First-principles data

We ran r2SCAN+SOC on Sc₆Ru₃Rh₂ in Immm and found that its volume is 18 Å³ per atom.

We ran PBEsol on Cd₃CaO₄ in Cmmm (+1% biaxial strain in the (001) plane) and found that its volume is 13 Å³ per atom.

When AgNCO in P2₁/m is calculated with HSE06+D3, the volume is 16 Å³ per atom. When AgNCO (P21/m) is measured, the volume is 14.89 Å³/atom (diffraction).

When CaSrZr₂O₆ in I4̄2m (at 4 GPa) is calculated with optB88-vdW, the volume is 13 Å³ per atom.

We ran PET-OMAD-S (machine-learned potential) on NiAs-type AlP in P63/mmc (-1.5% biaxial strain in the (11-20) plane) and found that its volume is 16 Å³ per atom.

When RuCu₅ in Cmmm (at 5 GPa) is calculated with SevenNet-l3i5 (machine-learned potential), the volume is 12 Å³ per atom.

We ran r2SCAN+D3(BJ)-ATM on C₂₂H₁₄N₂ in P2₁/c and found that its volume is 9 Å³ per atom. Experiment gives it a volume of 9.59 Å³/atom (293 K, diffraction).

We ran SevenNet-l3i5 (machine-learned potential) on SnPb4CGe4 in I-4m2 and found that its volume is 30 Å³ per atom.